Simulation summary

1. LaPt4Cu(10-11) surface [P-6m2]: DFT-r2SCAN surface formation energy 1.63 J/m^2
2. SrGa2O4 [P21]: DFT-r2SCAN ρ 4.78 g/cm^3, energy relative to competing phases 7 meV per atom, cohesive energy (E_coh) 5.14 eV/atom
3. Y16O21N2 [P1]: DFT-HSE06 total magnetic moment per atom 0.00 μB per atom
4. KMn4GeAs2 [P4/mmm]: DFT-r2SCAN bulk modulus K 34 GPa
5. ZrSiTe [P4/nmm]: rev-vdW-DF2 V/N 21.8 Å^3/atom [expt.: volume = 21.66 Å³/atom (295 K, diffraction)]
6. FeSi2 [Cmce]: DFT-HSE06 theoretical E_gap 1.60 eV [expt.: band gap = 0.85 eV (β, direct)]
7. Fe2Al2SiB6 [Cmmm], (131) surface: DFT-PBEsol surface formation energy 1.64 J/m^2
8. Cs3(P2O2F10)(PF6) [P-1]: DFT-HSE06 theoretical Eg^dir 6.56 eV